Computed values

r2SCAN predicts that PbZn4S3Se2 (C2/m) has a directionally averaged hole effective mass (harmonic mean) of 0.340 m_0.

BEEF-vdW gives LuF3 (lutetium fluoride) (No. 194) a directionally averaged hole effective mass (harmonic mean) of 2.557 m_0.

PBEsol predicts that scheelite strontium tungstate (shear strain of +4.5% between the [001] and [100] directions) (remark: doubtful) has a directionally averaged hole effective mass (harmonic mean) of 2.410 m_0.

sX-LDA predicts that Cs2NiBrCl5 (No. 107) (+1.2% biaxial strain parallel to (001)) (remark: doubtful) has a directionally averaged hole effective mass (harmonic mean) of 1.970 m_0.

r2SCAN gives Sr6AsP2At3 (C2/m) (-1% uniaxial strain along [100]) (remark: doubtful) a directionally averaged hole effective mass (harmonic mean) of 0.829 m_0.

rVV10 predicts that RhC6N6H3 (P-31m) (-1.2% biaxial strain in the (0001) plane) (remark: doubtful) has a directionally averaged hole effective mass (harmonic mean) of 3.015 m_0.

PBEsol gives HfTi2Pt4Sb4 (Aem2) (remark: doubtful: it relaxed to a cell whose proportions differ from the given one's by over 8%) a directionally averaged hole effective mass (harmonic mean) of 0.491 m_0 and a total energy with respect to the I-42m-ordered phase of -3.422 meV/atom.

vdW-DF-cx predicts that Tl2SnF2Cl4 (No. 12) (-2% biaxial strain parallel to (001)) has a directionally averaged hole effective mass (harmonic mean) of 0.787 m_0.

WC gives Hf3ZrO8 (No. 166) (at 15 gigapascals) a directionally averaged hole effective mass (harmonic mean) of 0.706 m_0.

r2SCAN+rVV10 gives 2H-tungsten disulfide (No. 194) (shear strain of +2.4% between the [11-20] and [1-100] directions) a directionally averaged hole effective mass (harmonic mean) of 0.699 m_0. Experimentally, WS2 (single-layer 2H, P63/mmc) has a hole mass of 0.45 m_e (monolayer, doped, 85 K, ARPES).

LDA+SOC gives HfSSe (No. 186) a directionally averaged hole effective mass (harmonic mean) of 0.256 m_0.

r2SCAN predicts that Hg2Zn3Se4Te (No. 44) (remark: doubtful: the gap is so narrow that the bands may be inverted) has a directionally averaged hole effective mass (harmonic mean) of 0.091 m_0.

PBEsol predicts that Pb3O4 (red lead) (No. 135) (uniaxial [110] strain of -2.4%) has a directionally averaged hole effective mass (harmonic mean) of 1.002 m_0, an E(ε) − E(0) of 2.430 meV/atom and a stress along the uniaxial loading direction (positive for tension) of -1.549 GPa.

r2SCAN predicts that Na4MgSi2Se6 (No. 5) (remark: doubtful) has a directionally averaged hole effective mass (harmonic mean) of 1.324 m_0.

PBEsol gives GaSbO4 (gallium antimonate) (No. 12) (shear strain of +2.25% between the [010] and [001] directions) (remark: doubtful) a directionally averaged hole effective mass (harmonic mean) of 6.854 m_0.

rev-vdW-DF2 predicts that C2Cl4N3P (No. 63) (+1% biaxial strain parallel to (001)) has a directionally averaged hole effective mass (harmonic mean) of 1.780 m_0, an E(ε) − E(0) of 0.385 meV/atom and a mean in-plane normal stress in the tension-positive convention of 0.331 GPa.

PBEsol predicts that KCa2BiO5 (No. 71) (remark: doubtful: two programs disagree under PBEsol) has a directionally averaged hole effective mass (harmonic mean) of 1.925 m_0.

r2SCAN gives Rb2K2MgBi2 (No. 166) a directionally averaged hole effective mass (harmonic mean) of 1.384 m_0.

rSCAN gives CuGaSiTe4 (No. 82) a directionally averaged hole effective mass (harmonic mean) of 0.298 m_0.

rVV10 predicts that C8H18N2O4 (No. 12) (remark: doubtful) has a directionally averaged hole effective mass (harmonic mean) of 4.154 m_0.

r2SCAN+D3(BJ) gives C4H12Br4FeAs (F-43m) (+1.5% shear strain between [001] and [110]) a directionally averaged hole effective mass (harmonic mean) of 1.215 m_0, a largest atomic spin magnetic moment of 3.859 μ_B, an E(ε) − E(0) of 0.051 meV/atom and a shearing stress of 0.070 GPa.

r2SCAN gives Ca2SrUO6 (No. 148) (remark: doubtful) a directionally averaged hole effective mass (harmonic mean) of 2.303 m_0.

PBEsol predicts that LaYAl2O6 (No. 44) (uniaxial strain ∥ [100]: +1.6%, transverse dimensions constant) (remark: doubtful) has a directionally averaged hole effective mass (harmonic mean) of 1.654 m_0.

mBJ predicts that Ba4Al6O12Se (No. 217) (remark: doubtful) has a directionally averaged hole effective mass (harmonic mean) of 7.369 m_0.

r2SCAN gives NaRb2Ag3BiSb (No. 160) a directionally averaged hole effective mass (harmonic mean) of 1.201 m_0.

PBEsol gives CaBi2SiO6 (No. 146) a directionally averaged hole effective mass (harmonic mean) of 1.838 m_0.

r2SCAN gives a sheet of Ge2Bi2S5 (on the lattice of Ge2Bi2Se5) a directionally averaged hole effective mass (harmonic mean) of 0.944 m_0.

r2SCAN+D3(BJ) gives InGa7Se5S3 (P3m1) (at 1.5 GPa) a directionally averaged hole effective mass (harmonic mean) of 0.342 m_0.

rVV10 predicts that C4H3BrN2 (No. 14) has a directionally averaged hole effective mass (harmonic mean) of 1.867 m_0.

LDA gives Ag2Al2S3Te (C2) (remark: doubtful) a directionally averaged hole effective mass (harmonic mean) of 0.434 m_0.

GLLB-SC predicts that As2SO2 (No. 5) (+1.5% biaxial strain parallel to (001)) has a directionally averaged hole effective mass (harmonic mean) of 1.271 m_0.

MS0 predicts that CsMoBr6 (No. 166) has a directionally averaged hole effective mass (harmonic mean) of 7.386 m_0 and a largest atomic spin magnetic moment of 0.918 μ_B.